Simulation summary

Compound & Space group & System & Functional & Remark & Result & measured \\
\hline
Ga₂Fe₂S₅ & No. 164 & uniaxial strain ε = -1.2% along [112̄0] & r2SCAN & not the ground state & largest spin moment on one atom 3.556 μB & - \\
RuNaF₆ & No. 148 & - & r²SCAN+rVV10 & - & largest spin moment on one atom 2.188 μB & - \\
tetragonal rutile VO₂ & - & uniaxial strain ε = +2% along [110] & HSE12s & - & largest spin moment on one atom 0.883 μB; energy relative to the unstrained cell 5.947 meV/atom; uniaxial stress, positive in tension 9.684 GPa & - \\
MnTe & Cmc21 & +0.8% uniaxial strain along [100] & optB88-vdW+U & - & largest spin moment on one atom 4.535 μB; energy relative to the unstrained cell 0.171 meV/atom; uniaxial stress, positive in tension 0.238 GPa & unstrained MnTe (P63/mmc): ordered moment = 4.35 μB (single crystal, for Mn, single-crystal neutron diffraction at 90 K) \\
CuGeF₆ & No. 2 & - & HISS & - & largest spin moment on one atom 0.887 μB & - \\
Cs2RuBrCl5 & I4mm & - & HSE12s & doubtful: the run may have ended in a false, metastable or unconverged electronic or spin state & largest spin moment on one atom 1.637 μB & - \\
MnScKCl₆ & No. 149 & - & PBEsol & - & largest spin moment on one atom 4.431 μB & - \\
Fe2P2O7 & C2/m & - & mTASK & - & largest spin moment on one atom 3.794 μB & - \\
MnMgC₂O₆ & No. 148 & (101̄0) biaxial strain, ε = -1% & LDA & - & largest spin moment on one atom 4.812 μB & - \\
Cd₃MnSe₄ & No. 111 & - & LDA & - & largest spin moment on one atom 4.561 μB & - \\
Cu2CrGaO4 & C2/m & - & PBEsol+SOC & - & largest spin moment on one atom 2.707 μB; largest orbital moment on one atom, in size 0.028 μB & - \\
stannite-type InMn₂CuSe₄ & No. 121 & (001) biaxial strain, ε = -2.25% & LDA & - & largest spin moment on one atom 4.527 μB & - \\